With PW91, we obtain for Al1 N1 (under biaxial strain of -2.25% in the (0001) plane, other dimensions fixed) an effective mass of electrons of 0.32 m₀.

With PW91, we obtain for Cd1 Te1 (under biaxial strain of +3.6% in the (001) plane, other dimensions fixed) an effective mass of electrons of 0.04 m₀. In the lab, unstrained Cd1 Te1 (zincblende, F-43m) shows an electron mass of 0.1 m_e.

With DFT (LDA), we obtain for rock salt SrTe (+1.2% (110) biaxial strain) (remark: doubtful) an effective mass of electrons of 0.29 m₀.

With DFT (PBE), we obtain for rhombohedral perovskite KNbO3 (under biaxial strain of -2.25% in the (0001) plane, other dimensions fixed) an effective mass of electrons of 0.56 m₀.

With DFT (LDA), we obtain for rock salt CsF an effective mass of electrons of 0.39 m₀.

Calculations on Ga1 N2 Y1 (P3m1) (under biaxial strain of -2.25% in the (11-20) plane, other dimensions fixed) with DFT (LDA) yield an effective mass of electrons of 0.17 m₀.

Calculations on rock-salt KCl (Fm-3m) (at 8 GPa) with DFT (LDA) yield an effective mass of electrons of 0.54 m₀. Experiment gives KCl (Fm-3m) at ambient pressure an electron mass of 0.922 m_e (polaron mass, low temperature, cyclotron resonance).

With revPBE+D3(BJ), we obtain for Te1 Zn1 (-2.4% (001) biaxial strain) an effective mass of electrons of 0.10 m₀. When unstrained Te1 Zn1 (F-43m) is measured, the electron mass is 0.12 m_e (average weighted mass).

Calculations on B4 MgSe with DFT (PBEsol) yield an effective mass of electrons of 0.19 m₀.

Calculations on rock salt BaS (Fm-3m) with DFT (PBEsol) yield an effective mass of electrons of 0.42 m₀.

With PBE+D3(BJ), we obtain for Al1 Ga1 O3 (R3m) (+0.5% (0001) biaxial strain) an effective mass of electrons of 0.30 m₀.

Calculations on cubic BAs (F-43m) (pressure: 10 GPa) with DFT (PBEsol) yield an effective mass of electrons of 0.28 m₀.

With revPBE+D3(BJ), we obtain for Al1 Ga1 N2 (R3m) an effective mass of electrons of 0.24 m₀.

Calculations on zinc blende AlP (pressure: 0.5 GPa) with DFT (r2SCAN) yield an effective mass of electrons of 0.32 m₀.

Calculations on ZnSiO3 (R-3c) with DFT (PBEsol) yield an effective mass of electrons of 0.31 m₀.

Calculations on Mg3CdSe4 (P-43m) with DFT (PBEsol) yield an effective mass of electrons of 0.16 m₀.

Calculations on Al2AsSb (P-4m2) with DFT (PBE) yield an effective mass of electrons of 0.11 m₀.

With GLLB-SC, we obtain for O1 Zn1 (+1.2% (0001) biaxial strain) an effective mass of electrons of 0.23 m₀. When unstrained O1 Zn1 (P63mc) is measured, the electron mass is 0.28 m_e (density-of-states).

Calculations on cassiterite (SnO2) (-0.75% (001) biaxial strain) with AM05 yield an effective mass of electrons of 0.14 m₀. In experiments on unstrained SnO2 (P42/mnm), the electron mass is 0.3 m_e (density-of-states).

Calculations on Br4 K2 Pd1 (P4/mmm) (uniaxial strain ∥ [001]: +1%) with DFT (PBEsol) yield an effective mass of electrons of 0.73 m₀.

With DFT (PBEsol), we obtain for Ga2 N3 Y1 (P3m1) an effective mass of electrons of 0.16 m₀.

Calculations on Al2 In1 N3 (I-4m2) with DFT (PBEsol) yield an effective mass of electrons of 0.21 m₀.

With DFT (PBEsol), we obtain for Al1 B2 N2 P1 (I-4m2) an effective mass of electrons of 0.33 m₀.

With DFT (PBE), we obtain for Br1 Na1 O3 (R3m) an effective mass of electrons of 0.64 m₀.

Calculations on rock salt NaI with DFT (PBE) yield an effective mass of electrons of 0.27 m₀.

Calculations on S2 Tl1 Y1 (R-3m) with GLLB-SC yield an effective mass of electrons of 0.97 m₀.

With PBEsol+D3, we obtain for Ga1 In1 P2 (P3m1) an effective mass of electrons of 0.09 m₀. In experiments on Ga1 In1 P2 (alloy, F-43m), the electron mass is 0.092 m_e (film, optically detected cyclotron resonance).

With DFT (LDA), we obtain for Ca1 Cl2 (Fm-3m) an effective mass of electrons of 0.73 m₀.

Calculations on cubic K3Bi (Fm-3m) (pressure: 0.5 GPa) with DFT (r2SCAN) yield an effective mass of electrons of 0.11 m₀.

With AM05+U, we obtain for zinc blende BeSe (F-43m) an effective mass of electrons of 0.35 m₀.

With DFT (r2SCAN), we obtain for Al1 In1 P2 (P-4m2) (lattice fixed to that of GaAlP2) an effective mass of electrons of 0.32 m₀.

Calculations on wurtzite ZnSe (P63mc) (at 0.5 GPa) with DFT (PBEsol) yield an effective mass of electrons of 0.10 m₀. Experiment gives ZnSe (cubic, F-43m) at ambient pressure an electron mass of 0.16 m_e.